Calculated properties

At the B3LYP level, In3Ga2P3As2 (R3m) (at 4 GPa) shows a computed band gap of 1.38 eV.
At the WC level, a two-dimensional structure of AsSbSeTe2 shows a formation energy of -0.09 eV per atom.
According to DFT (PBE), V4PdAs (P4/mcc) has a magnetic moment of 0.00 μB per atom.
At the HSE06@PBE level, a two-dimensional structure of InGe2SbS5 (+2.4% biaxial strain in its plane) (remark: doubtful) shows an electron affinity of 4.80 eV.
As measured, Sn (I41/amd) has a volume of 27.06 Å³/atom (298 K, diffraction). According to revPBE+D3(BJ), fcc Sn has a volume of 26.5 Å³ per atom.
At the DFT (PBE) level, a two-dimensional structure of ZrPtS4 (+1.6% uniaxial strain along a shortest lattice vector) shows an electron affinity of 5.25 eV.
As measured, unstrained MoAl5 (P6322) has a volume of 15.43 Å³/atom (diffraction). According to DFT (r2SCAN), MoAl5 (P6322) (+2% uniaxial strain along [0001]) has a volume of 15.3 Å³ per atom.
According to r2SCAN+D3(BJ), MgHgCl4 (P-4m2) (remark: doubtful: it includes the strain energy of another functional's geometry) has a formation energy of -1.45 eV per atom.
According to DFT (r2SCAN), YInN2 (I4/mmm) (remark: doubtful) has a hole mass (harmonic mean over directions) of 0.401 m_e.
At the MACE-MPA-0 (machine-learned potential) level, MgCr2S4 (Fd-3m) (on the lattice of CdCr2S4) shows a lowest optical phonon at the zone centre (negative if imaginary) of 118.6 cm⁻¹.
According to PBE+D3(BJ), SnAl2 (P-3m1) has a lowest optical phonon at the zone centre (negative if imaginary) of 50.91 cm⁻¹.
At the DFT (r2SCAN) level, In2GaAsSb2 (Imm2) shows a lattice constant a of 4.421 Å, a lattice constant b of 13.33 Å, a lattice constant c of 6.258 Å, a density of 5.563 g/cm³, a mean distance to the nearest neighbour of 2.622 Å and a shortest distance from In to its first shell of neighbours of 2.650 Å.
At the DFT (PBEsol) level, GaAl3N4 (P3m1) (+0.8% uniaxial strain along [0001]) shows a mean transverse strain of -0.156 %.
According to MACE-MPA-0 (machine-learned potential), LaY3O6 (Cm) (-0.8% uniaxial strain along [001]) has a volume of 14.6 Å³ per atom.
At the MACE-MPA-0+D3(BJ) (machine-learned potential) level, HfTeO4 (Cmmm) shows a lowest optical phonon at the zone centre (negative if imaginary) of -214.5 cm⁻¹.
At the rSCAN level, BaYAs (I4/mmm) (-1% biaxial strain in the (110) plane) shows a density of states within about 0.2 eV of the Fermi level of 0.909 states/eV per atom.
Experimentally, Ti3Hg (Pm-3m) has a = 4.165 Å (δ, AuCu3 (L1_2) type). At the DFT (PBEsol) level, Ti3Hg (Pm-3m) shows a lattice constant a of 4.077 Å, a density of 8.431 g/cm³ and a mean distance to the nearest neighbour of 2.883 Å.
According to DFT (PBE), SiGe (P3m1) has a volume of 21.9 Å³ per atom.
At the r2SCAN+SOC level, AlBNP (P-6m2) shows a computed band gap of 0.79 eV.
According to PW91, Cs2AgInI6 (P4/mmm) (remark: doubtful: it includes the strain energy of another functional's geometry) has a formation energy of -1.10 eV per atom.
At the DFT (PBE) level, ZrHfO4 (I-4m2) (+3% biaxial strain in the (001) plane) shows a mean electronic relative permittivity of 4.249, a long-wavelength refractive index (mean over directions) of 2.061 and a birefringence (extraordinary less ordinary index) of -0.027.
According to DFT (PBEsol), MoSnS4 (Cmmm) has a volume of 20.8 Å³ per atom.
According to PBE+D3(BJ), HfMo2ReS8 (P3m1) (-1.5% uniaxial strain along [0001]) has a density of states within about 0.4 eV of the Fermi level of 0.268 states/eV per atom, a spin polarisation near the Fermi level of 13.43 %, a largest spin moment on one atom of 0.381 μB, an energy relative to the unstrained cell of 1.186 meV/atom and a uniaxial stress, positive in tension of -1.134 GPa.
According to DFT (r2SCAN), a sheet of HgCl2 has an electron affinity of 5.09 eV.